Simulation summary

1. Zn(C₄H₆N₂)(HPO₃) (P2₁/c): r2SCAN+rVV10 cell volume per atom 10.5 Å³/atom
2. LuCoO3 perovskite (Pnma): r²SCAN cell volume per atom 9.9 Å³/atom; vs experiment: volume 10.01 Å³/atom (diffraction)
3. AgPb15Zr16O48 (R3): r²SCAN ρ_calc 7.88 g cm⁻³, decomposition energy (negative if stable) 55 meV per atom, energy of cohesion 6.07 eV per atom, density of states at the Fermi energy 0.15 per eV per atom
4. Sr2AlNbO6 (Fm-3m): G₀W₀@r2SCAN calculated G0W0 band gap 5.12 eV
5. Zr₂MoIn (110) surface (Fm3̄m): RPBE N adsorption energy (RPBE) -2.22 eV
6. Mn₁₃Fe₃ (P4/mmm): r²SCAN modulus of rigidity (G) 74 GPa, E-modulus 180 GPa
7. SrMg₂As₂ (P3̄m1): the study of doping limits (r2SCAN+rVV10, against HSE06's band edges) n-type doping limit below the conduction band minimum -0.40 eV, VBM-referenced Fermi energy at the hole-doping limit -0.24 eV
8. ordered ZnTe₀.₈₇₅Se₀.₁₂₅ (P4̄2m): r2SCAN+rVV10 modulus of rigidity (G) 26 GPa, E-modulus 66 GPa
9. Sc₃Pt₅ (221) surface (Cmmm): the study of adsorption in HSE06+D4 (starting from r2SCAN's structures) CO adsorption energy (HSE06+D4) -2.12 eV
10. NaPd₃B (111) surface (Pm3̄m): r²SCAN vacuum work function 4.08 eV
11. Th₅NiBi₃ (P6₃/mcm): r²SCAN E_form -0.63 eV per atom
12. α-Ge, Mgᵢ: the study of a defect (r2SCAN, against HSE06's band edges) defect formation energy (DFE) with EF at the center of the band gap, under defect-favoring growth conditions 2.51 eV, interstitial formation energy at mid-gap (elemental reference) 1.98 eV
13. YSc₂S₄ (C2/m): r²SCAN E_form -2.27 eV per atom
14. Dy5Ru2Te2 (Cmce): r2SCAN+rVV10 (remark: 4f moments left out) magnetization M 0.00 Bohr magnetons per atom
15. Zr₃PbO (Cmcm), Cᵢ: r²SCAN (remark: with one O atom pushed out of its site, with the framework broken) binding energy Eb of one inserted C atom 1.91 eV
16. CrNi₆Ga (P4/mmm): r²SCAN compression modulus 201 GPa